First-principles data

Calculations on ZnPbSe2 (P4/mmm) with GGA-PBEsol yield a V/N of 23.7 Å3/atom. Calculations on Ti5NbTa2C6 (Amm2) with HSEsol yield a V/N of 11.4 Å3/atom. With r²SCAN, we obtain for Hf4Ti2Si3Ge (Cm) a V/N of 17.6 Å3/atom. Calculations on Zr2CoNiBi2 (P-4m2) with HSE yield a V/N of 19.6 Å3/atom. With PET-OMAD-S (machine-learned potential), we obtain for La6AlSb2 (P-62m) a V/N of 31.5 Å3/atom. With GGA-PBEsol, we obtain for AgCl (R3m) a V/N of 25.5 Å3/atom. In experiments on AgCl (Fm-3m), the volume is 21.33 Å³/atom (diffraction). Calculations on Nb4RuRhAl6 (P-3m1) with SCAN yield a V/N of 15.3 Å3/atom. With r²SCAN, we obtain for HgCN2 (C2/m) a V/N of 14.2 Å3/atom. When HgCN2 (P21/c) is measured, the volume is 15.25 Å³/atom (diffraction). Calculations on MnCo4Pd (P2/m) with r²SCAN yield a V/N of 12.2 Å3/atom. Calculations on Ir2Co2PbGeO12 (P31m) with MACE-MPA-0 (machine-learned potential) yield a V/N of 11.2 Å3/atom. Calculations on ZnHg3Se4 (Cm) with HSE yield a V/N of 27.8 Å3/atom. Calculations on RuBiAs (P2_1/c) with SevenNet-0 (machine-learned potential) yield a V/N of 21.6 Å3/atom. Calculations on Cu2ZnPbS4 (Pmn2_1) with r²SCAN yield a V/N of 20.6 Å3/atom. With GGA-PBEsol, we obtain for RhAuP2O8 (C2/m) a V/N of 12.0 Å3/atom. Calculations on HfNiAuAl (P-3m1) with GGA-PBEsol yield a V/N of 16.0 Å3/atom. With LAK, we obtain for B1 MgSe a V/N of 20.8 Å3/atom. With GGA-PBEsol, we obtain for La2PbO5 (Pbam) a V/N of 13.9 Å3/atom. Calculations on Ni8Pd2AlGa5 (I4/mmm) with r²SCAN yield a V/N of 12.1 Å3/atom. With GGA-PBEsol, we obtain for BiSbOS2 (Cm) a V/N of 21.8 Å3/atom. With r2SCAN+rVV10, we obtain for TiCoNi4Al4 (Cm) a V/N of 11.9 Å3/atom. Calculations on Ti2TaNbO8 (Immm) with SevenNet-0 (machine-learned potential) yield a V/N of 11.5 Å3/atom. Calculations on Pt2SeSO8 (Amm2) with HSE yield a V/N of 11.8 Å3/atom. Calculations on Au3Ag3Al2 (P-62m) with PET-OMat-S (machine-learned potential) yield a V/N of 17.3 Å3/atom. With GGA-PBEsol, we obtain for BaPd2SnSb (P2_1/m) a V/N of 23.6 Å3/atom.